When ordered Cd0.8Zn0.2S [Imm2, #44] is calculated with DFT (PBE), the energy of formation is -0.68 eV per atom.
When RuNiAl2 [P4/mmm, #123] is calculated with DFT (LDA), the volume is 12.3 Å³ per atom.
We ran GW (G0W0 from PBE) on MgPbN2 [R-3m, #166] and found that its calculated smallest direct gap is 0.857 eV.
When AuCuSn2 [Pnnm] (-1% uniaxial strain along [001]) is calculated with CHGNet 0.3.0 (machine-learned potential), the energy relative to the unstrained cell is 0.069 meV/atom and the uniaxial stress, positive in tension is -0.092 GPa.
When CuGaF4 [Cmmm, #65] is calculated with SevenNet-l3i5 (machine-learned potential), the energy of formation is -2.05 eV per atom.
We ran SevenNet-l3i5 (machine-learned potential) on ZrCd2 [P63/mmc] (remark: without LO-TO splitting) and found that its top optical phonon is 223 cm⁻¹.
We ran rev-vdW-DF2 on Sn2OF2 [C2/m] (+1% biaxial strain in the (001) plane) and found that its volume is 18.9 Å³ per atom. When unstrained Sn2OF2 (C2/m) is measured, the volume is 18.87 Å³/atom (diffraction).
When C14 HfAl2 [P63/mmc] (-1.6% biaxial strain in the (0001) plane) is calculated with DFT (PBEsol), the strain normal to the (0001) plane is 0.847 %.
We ran DFT (PBEsol) on BaMnPb2 [I4/mmm, #139] (remark: not the ground state) and found that its density of states within about 0.2 eV of the Fermi level is 0.804 states/eV per atom, its spin polarisation near the Fermi level is 1.50 % and its largest spin moment on one atom is 3.991 μB.
When PtSi2C2Sn [Imm2, #44] is calculated with DFT (PBE) (remark: doubtful), the density of states within about 0.2 eV of the Fermi level is 0.147 states/eV per atom.
When Rb2SbBr6 [Fm-3m, #225] ((001) biaxial strain, ε = -2%) is calculated with RPBE, the density of states within about 0.2 eV of the Fermi level is 0.320 states/eV per atom.
When ordered Cd0.5Zn0.5S0.5Se0.5 [P3m1, #156] (under biaxial strain of +2.4% in the (0001) plane, other dimensions fixed) is calculated with DFT (r2SCAN), the calculated smallest direct gap is 1.480 eV. Measurements on Cd0.5Zn0.5S0.5Se0.5 (wurtzite, P63mc) find a band gap of 2.43 eV (film, 300 K, optical transmission).